Computed values

Formula  Symmetry  System  Theory  Remark  net magnetic moment μ [Bohr magnetons per atom]  lab value
strontium cobalt niobium oxide (Sr₄CoNbO₈)  Cmmm  -  PBE+U  -  0.0  -
iron platinum  Pm-3m  -  LDA (VWN)  not the ground state  1.7  FePt (P4/mmm): net moment = 1.7 μB/atom
intermetallic Co₂PtNi  Cmmm  -  DFT-PBEsol  -  1.1  -
potassium tetrafluorocuprate(II)  P2₁/c  -  PBE+U  -  0.1  -
SbVS₄  P3m1  -  DFT-r2SCAN  -  0.2  -
manganese nickel sulfide (MnNiS₂)  R-3m  -  vdW-DF-cx  -  0.8  -
iron tin arsenide (Fe₆SnAs)  P-6m2  -  DFT-PBE  -  1.8  -
indium manganese lead telluride (In₂MnPbTe₄)  I-42m  -  DFT-PBE  -  0.0  -
CsAlMnO4  Imm2  -  PBE+U  -  0.4  -
intermetallic Mn₃Ir₃Sn₂  P4mm  -  DFT-PBE  -  1.0  -
CoPd  P3m1  +2% biaxial strain in the (11-20) plane  RPBE  -  1.1  unstrained CoPd (Fm-3m): saturation moment per atom = 1.16 μB (extrapolated to 0 K and infinite field, magnetic induction)
Ag2VF5  C2/c  -  DFT-r2SCAN  -  0.0  -
Fe2Pt3Ni  P2/m  +1.5% shear strain between [001] and [010]  DFT-PBEsol  -  1.3  -
perovskite RbMnF3  Pm-3m  -  PBEsol+U  -  0.0  -
vanadium(IV) selenide  P-3m1  -  PBE+D3(BJ)  -  0.2  -
NiAs-type chromium monoantimonide  -  -  DFT-PBEsol  -  1.3  -
palladium cobalt iridium germanide (PdCo₂IrGe₂)  P-6m2  -  DFT-PBE  -  0.4  -
calcium manganese silicide (CaMnSi)  P4/nmm  +1.5% uniaxial strain along [001], other dimensions held  DFT (LDA)  -  0.6  -
potassium sodium nickel fluoride (KNaNiF₄)  P4/mmm  -  DFT-r2SCAN  -  0.0  -
Eu2NiIn8  P4/mmm  -  PBE+U  -  0.0  -
CuNi2O4  Fd-3m  -  DFT-r2SCAN  -  0.1  -
beta-FeB  Pnma  +2.4% biaxial strain in the (001) plane, other dimensions held  DFT-PBE  -  0.6  unstrained FeB (Pnma): saturation moment per atom = 0.56 μB (extrapolated to 0 K)
intermetallic CoFe  Cmmm  -  DFT-PBEsol  -  2.2  CoFe (ordered CsCl type, Pm-3m): saturation moment per atom = 2.5 μB (298 K, atomically ordered, approximate value)
MgMn₃Ge₂O₈  C2/m  -  DFT-r2SCAN  -  0.0  -
Tl2Mn2O7  Fd-3m  -  DFT-r2SCAN  -  0.5  saturation moment per atom = 0.498 μB (pyrochlore)
Cu2Co3Ni3  P4mm  -  DFT-PBEsol  -  0.8  -
Fe4PbSi3  R3  -  revTPSS  -  0.5  -
iron cobalt nickel boride (Fe₂CoNiB₄)  Pm  +2% biaxial strain in the (001) plane, other dimensions held  DFT-PBE  -  0.2  -
iron monoantimonide  Cmcm  -  PW91  -  0.0  -
intermetallic EuGa₃Al  I4mm  +1.6% uniaxial strain along [001]  DFT-PBE  -  1.4  -
cesium copper cobalt fluoride (CsCuCoF₆)  Imma  -  DFT-r2SCAN  -  0.6  -
RuCoAl  Cmcm  -  DFT (LDA)  -  0.6  -